Y<sub>2</sub>RuRh (Fm-3m, #225), (110) surface plane by r2SCAN (remark: on (110), C next to Ru and Y, H to Ru) => barrier to splitting gaseous CH4 in r2SCAN 0.00 eV, barrier to splitting adsorbed CH4 in r2SCAN 0.12 eV, transition-state energy for splitting CH4 in r2SCAN 0.00 eV
cubic PbTiO<sub>3</sub> by r2SCAN => volume 12.2 Å³ per atom [measured: PbTiO3 (P4mm): volume = 12.68 Å³/atom (298 K, diffraction)]
RuPt (P4/nmm, #129), (102) surface plane by r2SCAN => work function 5.33 eV
SrBi<sub>2</sub>Se<sub>4</sub> (R-3m, #166) by r2SCAN+rVV10 => formation energy -0.96 eV per atom